Compound, Symmetry, Case, Theory, Remark, Result, observed
zinc tungstate, P2/c, -, GGA-PBE, -, mean atomic volume 11.4 Å3/atom, volume = 11.03 Å³/atom (diffraction)
(100)-oriented GaInTe5 surface, I-4, film thickness 4.0 Å, GGA-PBEsol, doubtful: the gap is so narrow that the bands may be crossed or inverted, calculated band gap 0.07 eV, -
hcp Cd, P63/mmc, -, GGA-PBEsol, -, lattice parameter a 2.933 Å; unit-cell edge length c 5.721 Å; density 8.757 g/cm³; average distance from each atom to its closest neighbor 2.933 Å; minimum distance between any two atoms 2.933 Å, "a = 2.974, c = 5.606 Å (hcp, 298 K), density = 8.69 g/cm³ (hcp, 293 K)"
ordered Sc0.5In0.5N, R-3m, -, GGA-PBEsol, without LO-TO splitting, maximum zone-center phonon frequency (no LO-TO splitting) 582 1/cm, -
PdPtSn8, C222, "(100) surface, 12.9 Å film", PET-OMat-S (machine-learned potential), -, surface energy per unit area 0.63 J m-2, -
CuAuNi2Fe2, Pm, "neutral Au vacancy, 36-site supercell", GGA-PBE, -, electronic DOS in a window of about ±0.4 eV centered on the Fermi energy 0.901 states/eV per atom; spin polarization ratio near the Fermi energy -59.55 %; largest single-site spin moment (m_max) 2.750 Bohr magnetons, -
Bi2OS2, -, "P substituting for S (1-fold site) in a sheet, with 12.5% phosphorus", LAK, doubtful, E_vac − EF 5.46 eV, -
NiPtCo6Fe6, P4mm, -, GGA-PBE, -, lattice parameter a 2.853 Å; unit-cell edge length c 20.29 Å, -
ordered Sn0.25Si0.75, R3, "neutral Si-on-Sn antisite defect (site 3 of 3), 24-atom host supercell, Si-rich regime", GGA-PBE, -, defect formation energy 0.46 eV, -
(100)-oriented ordered W0.8Mo0.2 surface, C2/m, film thickness 19.3 Å, GGA-PBEsol, -, surface energy per unit area 3.76 J m-2, -
CdGeI4, Pm, "sheet, 3-layer slab", LAK, -, electron affinity 3.64 eV, -
WNbS4, P-6m2, "Sb substituting for Nb, 1/4 substitution", PBE+D3(BJ), -, lattice parameter a 3.261 Å; unit-cell edge length c 12.03 Å; average nearest-neighbor distance at the 6-coordinate dopant site 2.588 Å; relative change in volume per atom 2.699 %, -
dinickel boride, I4/mcm, "Ga substituting for B, with 25% gallium", r²SCAN, -, lattice parameter a 5.087 Å; unit-cell edge length c 4.358 Å; average nearest-neighbor distance at the 10-coordinate dopant site 2.286 Å; relative change in volume per atom 10.19 %, -
ordered Si0.25Ge0.75C, P-43m, -, GGA-PBEsol, -, low-frequency dielectric constant 10.9, -
TaGeSi, P3212, -, GGA-PBEsol, -, heat of formation -0.43 eV per atom, -
α-tungsten trioxide, P4/nmm, -, PW91, -, heat of formation -2.25 eV per atom, "WO3 (P21/c): formation enthalpy = -200.84 kcal/mol, or -2.1773 eV/atom (298 K, yellow form)"
LiO4Br, -, "Se substituting for Br in a sheet, 1/4 substitution", GGA-PBE, -, ionisation energy 8.35 eV, -
AlRu4Ge3, Im-3m, -, GGA-PBE, -, incompressibility 212 GPa, -
NbC, F-43m, "(110) surface, 6.8 Å film", GGA-PBE, -, surface energy per unit area 1.90 J m-2, NbC (Fm-3m): mean surface energy = 2.35 J/m²
NbIrSi, Pnma, "(001) surface, 10.9 Å film", PET-OMat-S (machine-learned potential), -, surface energy per unit area 2.64 J m-2, -
γ-germanium nitride, Fd-3m, "C substituting for N, 1/16 substitution", TPSS, doubtful, total magnetic moment per cell 0.499 Bohr magnetons; largest single-site spin moment (m_max) 0.119 Bohr magnetons, -
Co5PdNi4, P3m1, "Fe substituting for Ni (site 2 of 4), 8.33% Fe", GGA-PBEsol, -, lattice parameter a 2.502 Å; unit-cell edge length c 20.13 Å; average nearest-neighbor distance at the 12-coordinate dopant site 2.480 Å; relative change in volume per atom 0.139 %, -
SbAs, R3m, "neutral C interstitial, 32-atom cell, As-rich", GGA-PBEsol, -, defect formation energy 3.38 eV, -
AgScS2, R3m, -, GGA-PBE, -, mean atomic volume 21.1 Å3/atom, -